Calculated properties

- B5N2P3 (Imm2, orthorhombic), under biaxial strain of +1% in the (010) plane: PBE a 3.001 Å, lattice parameter b 14.76 Å, c-axis lattice parameter 4.260 Å, density 3.080 g/cm^3, mean NN distance 1.730 Å, minimum distance from B to its nearest neighbors 1.593 Å
- TiNbC (P3m1): PBE a 3.087 Å, c-axis lattice parameter 4.941 Å, density 6.222 g/cm^3, mean NN distance 2.153 Å, minimum distance from C to its nearest neighbors 2.137 Å, longest C bond length in the first coordination shell 2.186 Å
- wurtzite SiGe (P6_3mc, hexagonal): PBEsol a 3.899 Å, c-axis lattice parameter 6.439 Å, density 3.946 g/cm^3, mean NN distance 2.392 Å, smallest separation between any silicon atom and another atom 2.392 Å
- Ba2NiGe2O7 (P2_12_12, orthorhombic): PBE+U a 8.398 Å, lattice parameter b 8.576 Å, c-axis lattice parameter 5.576 Å
- VW (I4_1/amd, tetragonal): PBEsol a 6.135 Å, c-axis lattice parameter 6.121 Å, density 13.54 g/cm^3, mean NN distance 2.655 Å, minimum distance from W to its nearest neighbors 2.655 Å, longest W bond length in the first coordination shell 2.655 Å
- YTaO4 (P-4m2): PBEsol a 3.556 Å, c-axis lattice parameter 5.335 Å, density 8.217 g/cm^3, mean NN distance 2.097 Å, minimum distance from Ta to its nearest neighbors 2.022 Å, longest Ta bond length in the first coordination shell 2.275 Å; vs experimental value: YTaO4 (phase not stated): density 7.5 g/cm³ (Nb-activated phosphor)
- MnCuZnAl (P4mm, tetragonal), at a pressure of 8 GPa: PBE a 2.714 Å, c-axis lattice parameter 6.754 Å, density 7.040 g/cm^3, mean NN distance 2.547 Å, minimum distance from Al to its nearest neighbors 2.543 Å, longest Al bond length in the first coordination shell 2.714 Å
- FeNiTi2O6 (R3, rhombohedral), under biaxial strain of -1% in the (0001) plane: PBE a 5.041 Å, c-axis lattice parameter 14.10 Å, density 4.919 g/cm^3, mean NN distance 1.920 Å, minimum distance from Ni to its nearest neighbors 2.062 Å, longest Ni bond length in the first coordination shell 2.123 Å
- zeta-Fe2N-type tungsten semicarbide, under biaxial strain of -0.8% in the (001) plane: PBE a 4.712 Å, lattice parameter b 6.053 Å, c-axis lattice parameter 5.266 Å, density 16.79 g/cm^3, mean NN distance 2.109 Å, minimum distance from C to its nearest neighbors 2.109 Å; vs experimental value: W2C (Pbcn): a = 4.719, b = 6.017, c = 5.181 Å (single crystal, single-crystal X-ray diffraction, on the paper's own axes); unstrained W2C (hexagonal (L'3), P63/mmc): density 17.34 g/cm³ (X-ray density)
- SnSi4C5 (P3m1), -1% uniaxial strain along [0001]: PBEsol a 3.179 Å, c-axis lattice parameter 12.94 Å, density 4.270 g/cm^3, mean NN distance 1.893 Å, minimum distance from C to its nearest neighbors 1.835 Å, longest C bond length in the first coordination shell 2.045 Å
- 4H-carborundum: PBE a 3.094 Å, c-axis lattice parameter 10.13 Å, density 3.172 g/cm^3, mean NN distance 1.894 Å, smallest separation between any silicon atom and another atom 1.893 Å; vs experimental value: a = 3.073, c = 10.053 Å (4H, 300 K, X-ray diffraction), density 3.22 g/cm³ (4H, 298 K, from lattice parameters)
- Ti2TaNbSi8 (Cm), -1% uniaxial strain along [001]: PBEsol a 7.063 Å, lattice parameter b 7.179 Å, c-axis lattice parameter 6.931 Å, density 5.803 g/cm^3, mean NN distance 2.505 Å, minimum distance from Si to its nearest neighbors 2.413 Å
- HfZrW2Mo2 (Imm2, orthorhombic): PBEsol a 5.305 Å, lattice parameter b 5.359 Å, c-axis lattice parameter 7.538 Å, density 12.85 g/cm^3, mean NN distance 2.812 Å
- gallium(III) antimonide (GaSb), +3% [111] uniaxial strain: PBE a 6.252 Å, density 5.208 g/cm^3, mean NN distance 2.697 Å, minimum distance from Sb to its nearest neighbors 2.697 Å, longest Sb bond length in the first coordination shell 2.739 Å, mean ε_trans -0.509 %; vs experimental value: unstrained GaSb (F-43m): density 5.613 g/cm³ (300 K); unstrained GaSb (diamond-like, F-43m): a = 6.095 Å
- orthorhombic magnesium silicon nitride (Pna2_1, orthorhombic), -1.2% [010] uniaxial strain: PBEsol a 5.302 Å, lattice parameter b 6.394 Å, c-axis lattice parameter 5.009 Å, density 3.145 g/cm^3, mean NN distance 1.823 Å, minimum distance from N to its nearest neighbors 1.735 Å; vs experimental value: MgSiN2 (Pna21): a = 5.271, b = 6.469, c = 4.984 Å (10 K, time-of-flight neutron powder diffraction, on the paper's own axes); unstrained MgSiN2 (Pna21): density 3.12 g/cm³ (X-ray density, X-ray powder diffraction)
- CaHfCo5Ni5 (Cmm2, orthorhombic), -2.4% [010] uniaxial strain: LDA a 4.748 Å, lattice parameter b 7.914 Å, c-axis lattice parameter 7.729 Å, density 9.226 g/cm^3, mean NN distance 2.363 Å, minimum distance from Hf to its nearest neighbors 2.531 Å